| Crystal | Space group | System | Functional | Remark | Result | observed |
|---|---|---|---|---|---|---|
| D03 Fe3Si | - | -3.6% uniaxial strain along [110] | r2SCAN | - | volume per atom 11 Å³/atom | unstrained Fe3Si (Fm-3m): volume 11.34 Å³/atom (diffraction) |
| BaMgCd | P-6m2 | - | HSE06 | without LO-TO splitting | highest-frequency Γ mode without LO–TO splitting 175 cm-1 | - |